Simulation summary

Task: estimate the HISS result for CuHg2InSe4 (I-4) (ε_biax = +0.5% in the (001) plane).
Answer: average volume per atom 26.6 A^3/atom

Q: What does AK13 give for K2SCl6 (Fm-3m)?
A: The effective mass of electrons is 0.89 mₑ.

Q: What does r²SCAN give for Sr2ScSbO6 (I4/m) (ε_biax = +0.8% in the (110) plane)?
A: The εs is 21.2.
Experiment gives unstrained Sr2ScSbO6 (tetragonal) a static permittivity of 12.5 (at 1 MHz).

Q: What does GGA-PBEsol give for hcp In (P63/mmc) (remark: without LO-TO splitting)?
A: The highest-frequency Γ mode without LO–TO splitting is 110 1/cm.

Task: estimate the GGA-PBEsol result for SiSe2 (P42/mnm).
Answer: average volume per atom 20.9 A^3/atom
Measurements on SiSe2 (Ibam) find a volume of 28.28 Å³/atom (diffraction).

Task: estimate the PET-OMAD-S (machine-learned potential) result for Ti3Nb3Si4 (Amm2).
Answer: E_form -0.82 eV/atom

Q: What does GGA-PBEsol give for KNaPbHgCl6 (R3)?
A: The εs is 12.9.

Q: What does GGA-PBEsol give for HfAs2O6F2 (P-3m1)?
A: The calculated smallest direct gap is 3.896 eV.